Within r2SCAN+rVV10, lutetium polonide in Fm$\bar{3}$m is found to have a volume of 29 Å³/atom. Measurements on it find a volume of 29.20 Å³/atom (diffraction). MnWN2 in R3m was studied in r2SCAN, averaged at 300 K, where its mean hole mass equals 0.95 mₑ. Within r2SCAN, LiIrB in Fddd is found to have a net moment of 0.0 μB/atom. Within HSE06, Sb$_2$O$_2$(SO$_4$) in C2 is found to have a calculated band gap of 5.0 eV. Within r2SCAN, Y2CI in P63/mmc is found to have an energy of formation of -0.9 eV/atom. Within r2SCAN+rVV10, ordered LiGa$_{0.5}$Al$_{0.5}$O$_2$ in P2$_1$ is found to have an energy of formation of -2.6 eV/atom. Cd2AlCl5 in I222, #23 was studied in r2SCAN+rVV10, where its energy of formation equals -1.3 eV/atom. Within r2SCAN+rVV10, Rb$_3$SnSbH$_2$ in R3m is found to have a volume of 32 Å³/atom. Within r2SCAN, IrCuAl2 in Cmme is found to have a volume of 13 Å³/atom. Within r2SCAN, scheelite-type rubidium pertechnetate is found to have a density of 3.66 g/cm³, an energy above competing phases of -154 meV/atom and a cohesive energy of 4.91 eV/atom. Sr$_2$(CN$_2$)F$_2$ in P$\bar{3}$m1 was studied in r2SCAN+rVV10, where its static permittivity equals 6. Within r2SCAN, LiPt$_2$Ga in I4/mmm is found to have a volume of 14 Å³/atom.